compound & symmetry & experiment & functional & cell volume per atom [A^3/atom] \\
\hline
TlSbF$_6$ (thallium hexafluoroantimonate) & R$\bar{3}$, No. 148 & - & r2SCAN+rVV10 & 15.3 \\
RbHg$_3$ & P6$_3$/mmc, No. 194 & - & DFT-r2SCAN & 33.3 \\
Ca$_2$Zn$_2$HfN$_4$ & C2/m, No. 12 & - & DFT-r2SCAN & 13.7 \\
TlPbBr2Cl & Cmcm & - & r2SCAN+rVV10 & 32.6 \\
Li$_4$Ni$_9$B$_6$ & C222, No. 21 & - & DFT-PBE & 9.4 \\
Be3B11C2 & Cm & - & DFT-r2SCAN & 7.2 \\
orthorhombic calcium zirconate & - & volume 12.87 Å³/atom (diffraction) & DFT-r2SCAN & 12.9 \\
Na$_2$Cu$_4$Te$_3$ & P$\bar{3}$m1, No. 164 & - & DFT-r2SCAN & 22.3 \\
BiHgO$_2$Br & C2/c, No. 15 & - & r2SCAN+rVV10 & 20.5 \\
Zr$_4$Fe$_6$Ge$_7$ & Im$\bar{3}$m, No. 229 & - & DFT-PBEsol & 14.7 \\
Ni$_2$MnO$_4$ & Cmmm, No. 65 & - & r2SCAN+U & 10.2 \\
K$_2$SiH$_6$ (potassium hexahydridosilicate) & P$\bar{3}$m1, No. 164 & - & DFT-r2SCAN & 12.2 \\